formula & symmetry & system & theory & remark & result & lab value \\
\hline
4H-ZnS & P63mc & +1% uniaxial strain along [0001] & DFT (r2SCAN) & - & volume per atom 19.7 A^3/atom & unstrained ZnS (4-layer polytype, P63mc): volume = 19.81 Å³/atom (diffraction) \\
ZrHf2Se5Te & Cm, No. 8 & - & rev-vdW-DF2 & - & mean density of states in a window of roughly ±0.4 eV centred on E_F 0.162 states/eV per atom & - \\
TaTi2ScO8 & I-4m2, No. 119 & - & DFT (r2SCAN) & - & harmonic average of the effective mass of holes over crystal directions 6.098 m₀ & - \\
chalcopyrite-type ZGP & - & ε_biax = -1% in the (110) plane & hybrid DFT (HSE06) & - & lowest q = 0 optical phonon frequency ν_opt (minus sign if imaginary) 98.58 cm-1 & - \\
Al2GaP2As & I-4m2, No. 119 & - & DFT (r2SCAN) & - & E_form -0.62 eV/atom & - \\
CuInSb & F-43m, No. 216 & - & hybrid DFT (HSE06) & doubtful & mean density of states in a window of roughly ±0.2 eV centred on E_F 0.400 states/eV per atom; average v_F 10.03 10⁵ m/s & - \\
WBi6O12 & R-3, No. 148 & - & DSH & - & calculated E_g 3.89 eV & - \\
ordered Si0.5Ge2.5P4 & Cc, No. 9 & - & DFT-PBEsol & - & ω_max(Γ) of the simulation cell 494.1 cm-1; enthalpy of mixing ΔH_mix from the P31c end members Si3P4 and Ge3P4 1.773 meV/atom & - \\
RbO2Cl & Cmcm, No. 63 & lattice parameters set to KO2Cl values & DFT-PBEsol & - & calculated E_g 2.12 eV & - \\
NaHg2GaS4 & I-42m & - & hybrid DFT (HSE06) & - & calculated E_g 1.73 eV & - \\
Al3RhRu2 & P4/mmm, No. 123 & - & hybrid DFT (HSE06) & - & lowest q = 0 optical phonon frequency ν_opt (minus sign if imaginary) 119.0 cm-1 & - \\
OsNb2 & P-3m1, No. 164 & - & hybrid DFT (HSE06) & without LO-TO splitting & highest optical phonon frequency at Γ 260 cm-1 & - \\
AsP7 & P1, No. 1 & - & vdW-DF2 & - & calculated E_g 0.47 eV & - \\
In2ZnHf & P4/mmm, No. 123 & - & rMS-RPBEl & - & mean density of states in a window of roughly ±0.2 eV centred on E_F 0.320 states/eV per atom & - \\
SrPdSi3 & I4mm & - & DFT (r2SCAN) & - & ρλ along the c-axis 22.08 10⁻¹⁶ Ω m² & - \\
Pb3GeTe8 & P422, No. 89 & - & DFT-PBEsol & - & E_form -0.13 eV/atom & - \\
AgAlSnS4 & I-4 & - & r²SCAN+rVV10 & - & E_form -0.76 eV/atom & - \\
ZnCoBa2O2Se2 & P3m1, No. 156 & lattice parameters set to Sr2CoZnO2Se2 values & HLE17 & - & maximum local spin moment 2.417 Bohr magnetons & - \\
MgIn2 & I4/mcm, No. 140 & - & DFT (r2SCAN) & - & volume per atom 24.9 A^3/atom & - \\
ordered In0.4Al0.6As & I-4m2, No. 119 & external pressure of 1 GPa & r²SCAN+SOC & - & volume per atom 24.6 A^3/atom & - \\
GaCoFeV & F-43m, No. 216 & ε_biax = +0.8% in the (001) plane & DFT-PBEsol & - & net magnetic moment μ 0.24 μB per atom & - \\
CuScLa2 & P4mm, No. 99 & - & hybrid DFT (HSE06) & - & lowest q = 0 optical phonon frequency ν_opt (minus sign if imaginary) 53.66 cm-1 & - \\
K2AlF5 & P4/mmm & - & SCAN & - & calculated smallest direct gap 7.276 eV & - \\
indium monosulfide & Pnnm, No. 58 & under biaxial strain of -3.6% in the (100) plane, other dimensions fixed & DFT (r2SCAN) & - & E_strained − E_unstrained 24.10 meV/atom; mean in-plane stress σ_∥ (positive = tensile) -4.654 GPa & - \\